Simulation summary

ilmenite-type MgSiO₃ by LDA => elastic stiffness coefficient c33 372.7 GPa, elastic stiffness coefficient c44 111.0 GPa, Hill-averaged Poisson ratio 0.243, longitudinal wave velocity of the polycrystalline aggregate 10.05 km s⁻¹, transverse elastic wave velocity in the polycrystal 5.860 km s⁻¹, elastic-constant Debye temperature TD 945.8 K; vs measured: C33 = 382 GPa (ilmenite, single crystal), C44 = 106 GPa (ilmenite structure, 298 K), Poisson's ratio = 0.24 (akimotoite), longitudinal speed of sound = 10.1 km/s (akimotoite), transverse speed of sound = 5.89 km/s (akimotoite), Debye temperature = 943 K (ilmenite, from elastic constants, from room-temperature mean sound velocity)
Nb6AlBi (Pm-3) by PBEsol => ρ 9.203 g/cc, avg. NN distance rNN 2.618 angstrom, cell length a 5.231 angstrom, mean bond length between the Bi site and its 12 nearest neighbours 2.947 angstrom
NaCrWS₄ (P2/m) by PBEsol => magnetic moment per atom 0.2 μB/atom
TlO₄Cl (F4̄3m), +3% isotropic strain within the (001) plane by LDA => electron effective mass 0.75 m0
PTaO₄ (Cmmm) by PBEsol => formation energy -2.1 eV atom⁻¹
CsRbSnBr2Cl4 (I-4m2) by PBE (remark: doubtful: the differences between the cells may be largely numerical noise or rounding) => hole conductivity effective mass (directional harmonic mean) 1.620 m0
AlN by PBEsol => cell length a 3.113 angstrom, cell parameter along the c axis 4.982 angstrom, ρ 3.256 g/cc, avg. NN distance rNN 1.891 angstrom; vs measured: a = 3.111, c = 4.978 Å (wurtzite, 298 K), density = 3.26 g/cm³ (wurtzite, 300 K)
ZnO, uniaxially strained by -1.6% along [11̄00] by MACE-MPA-0 (machine-learned potential) => E_strain 1.141 meV/atom, uniaxial stress (tension positive) -1.817 GPa
rock-salt InN (Fm-3m) by PBEsol (remark: without LO-TO splitting) => top zone-centre optical mode 274 1/cm; vs measured: InN (F-43m): highest zone-centre phonon = 457 cm⁻¹ (film, Raman scattering)
C15 MgZn₂ (Fd3̄m) by vdW-DF => min. optical phonon freq. at Γ (imag. as negative) 44.45 1/cm
GaAlN2 (Pm) by LDA => cell length a 5.059 angstrom, b-axis length 3.124 angstrom, cell parameter along the c axis 10.82 angstrom, ρ 4.844 g/cc, avg. NN distance rNN 1.893 angstrom, β (conventional cell) 90.00 °
NaNbSe₂ (P6₃/mmc) by LDA => hole conductivity effective mass (directional harmonic mean) 0.762 m0
Mg2Zn3O5 (Cm) by MACE-MPA-0 (machine-learned potential) => formation energy -2.0 eV atom⁻¹
Rb2YTe2F (Cmmm) by PBEsol => hole conductivity effective mass (directional harmonic mean) 0.510 m0
CdMnAsCl (R3m), +2% biaxial strain in the (10-10) plane by PET-OMat-S (machine-learned potential) (remark: not the ground state) => E_strain 2.091 meV/atom, ⟨σ∥⟩ (tension positive) 0.623 GPa
InScZnO4 (R3m), +1.6% biaxial strain in the (11-20) plane by PBEsol => hole conductivity effective mass (directional harmonic mean) 1.792 m0, E_strain 3.993 meV/atom, ⟨σ∥⟩ (tension positive) 3.344 GPa
Co₃Cu₄Pt (P3m1) by r2SCAN => magnetic moment per atom 0.7 μB/atom
Zr₃SSe₅, 2D sheet by RPBE => electron affinity (EA) 5.0 eV
Mg₃Zn₅O₈ (Pm) by PBE => shortest Mg–neighbor distance in the first coordination shell 1.963 angstrom, distance from magnesium to the furthest atom in its first coordination sphere 2.011 angstrom
GeSiO4 (C2221) by rigid-ion Morse (force field) => volume per atom 18 Å^3/atom
WSe3 (P6/mmm) by LDA => DOS near EF (about ±0.4 eV) 0.760 states/eV per atom, GH 32.55 GPa, Young's modulus (Voigt–Reuss–Hill average) 83.35 GPa, elastic stiffness coefficient c11 128.9 GPa, elastic stiffness coefficient c12 32.55 GPa, elastic stiffness coefficient c13 20.19 GPa
Si₅C₄Ge (I4̄m2), uniaxially strained by +1.5% along [001] by PBEsol => E_strain 2.167 meV/atom, uniaxial stress (tension positive) 2.974 GPa
monoclinic NaOH (P2₁/m), +1.5% isotropic strain within the (010) plane by GW (G₀W₀@PBE) => calculated band gap 5.8 eV
Rh₂NiAgAl₁₂ (I4/mmm), under 8 GPa pressure by PBEsol => volume per atom 14 Å^3/atom